First-principles data

According to optB88-vdW, Mg<sub>2</sub>SbTe<sub>2</sub> [P6<sub>3</sub>/mmc] (remark: doubtful) has a density of states within about 0.2 eV of the Fermi level of 0.845 states/eV per atom. According to MACE-MPA-0 (machine-learned potential), anduoite (RuAs<sub>2</sub>) (at 8 GPa) has a volume of 16.4 Å³/atom. When RuAs2 (Pnnm) at ambient pressure is measured, the volume is 16.61 Å³/atom (diffraction). According to PBE, Y<sub>2</sub>ScInN<sub>4</sub> [I-4m2] (remark: without LO-TO splitting) has a highest zone-center phonon frequency of 465 cm-1. At the LDA level, KZnBi [P4/nmm] shows a formation energy of -0.24 eV/atom. At the vdW-DF-cx level, W<sub>2</sub>MoO<sub>9</sub> [Cmmm] shows a shear modulus (Hill average) of 112.0 GPa and a Young's modulus (Hill average) of 277.2 GPa. According to optB88-vdW, AgIn [R-3m] has a density of states within about 0.4 eV of the Fermi level of 0.359 states/eV per atom. According to PBE, VCrSe<sub>2</sub> [C2/m] (-1% biaxial strain in the (001) plane) has a density of states within about 0.4 eV of the Fermi level of 0.635 states/eV per atom, a largest spin moment on one atom of 3.409 μB, an energy relative to the unstrained cell of 1.136 meV/atom and a mean in-plane stress, positive in tension of -0.930 GPa. According to r2SCAN+D3(BJ), ordered GaSe<sub>0.625</sub>S<sub>0.375</sub> [P3m1] (-1% biaxial strain in the (0001) plane) has a lattice constant a of 3.652 Å, a lattice constant c of 31.96 Å, a density of 4.717 g/cm³, a mean distance to the nearest neighbour of 2.397 Å, a shortest distance from Se to its first shell of neighbours of 2.426 Å and a longest distance from Se to its first shell of neighbours of 2.427 Å. According to r2SCAN, TiNbSi<sub>2</sub> [Pmmm] has a volume of 15.1 Å³/atom. According to r2SCAN, Cd5Se2Te3 [R3m] has a mean electron effective mass of 0.09 m_e. According to r2SCAN, ordered In<sub>0.75</sub>Ga<sub>0.25</sub>P [Cm] (+0.5% uniaxial strain along [001]) has a volume of 24.4 Å³/atom. According to SevenNet-l3i5 (machine-learned potential), LuCoGa<sub>5</sub> [P4/mmm] (-3% uniaxial strain along [001], other dimensions held) has an energy relative to the unstrained cell of 7.247 meV/atom and a uniaxial stress, positive in tension of -4.688 GPa. At the LDA level, TiO<sub>2</sub> [P3<sub>2</sub>21] (+1.5% biaxial strain in the (0001) plane) shows a mean electron effective mass of 1.61 m_e. When unstrained TiO2 (anatase, I41/amd) is measured, the electron mass is 1 m_e (single crystal). According to PBE, Mo4Mn6Fe7C5 [Cm] has a volume of 10.4 Å³/atom. According to PBEsol, InScAlN<sub>3</sub> [P3m1] has a calculated smallest direct gap of 2.181 eV. According to PET-OMat-S (machine-learned potential), NiAl<sub>2</sub> [P-3m1] has a volume of 13.8 Å³/atom. At the r2SCAN+rVV10 level, ordered Zn<sub>0.25</sub>Cd<sub>0.75</sub>O [P-43m] (+1% biaxial strain in the (001) plane) shows an energy relative to the unstrained cell of 0.358 meV/atom and a mean in-plane stress, positive in tension of 0.384 GPa. According to PBE0@PBE, Tl4SnS4 [P-43m] has a calculated band gap of 2.32 eV. In the lab, Tl4SnS4 (P21/c) shows a band gap of 2.0 eV. According to PBE+D3(BJ), GaBNP [P-6m2] (-0.5% biaxial strain in the (0001) plane) has a mean electron effective mass of 0.21 m_e. At the PET-MAD-S 1.6 (machine-learned potential) level, CaSnNCl [R3m] shows a bulk modulus of 30 GPa. According to r2SCAN, V<sub>7</sub>PbO<sub>12</sub> [C2/m] has a largest spin moment on one atom of 1.890 μB. According to r2SCAN+rVV10, ReSeTe [P-6m2] has a net magnetic moment of 0.25 μB/atom. According to Stillinger-Weber (force field), ordered Cd<sub>0.5</sub>Hg<sub>0.5</sub>Te [P3m1] (-3% uniaxial strain along [11-20], other dimensions held) (remark: without LO-TO splitting) has a highest zone-center phonon frequency of 203 cm-1. According to PBE, cubic LaFeO<sub>3</sub> [Pm-3m] (at 2 GPa) has a lattice constant a of 3.851 Å, a density of 7.057 g/cm³, a mean distance to the nearest neighbour of 2.085 Å and a mean distance from the Fe site to its 6 nearest neighbours of 1.926 Å. Measurements on LaFeO3 (orthorhombic, Pnma) at ambient pressure find a density of 6.63 g/cm³.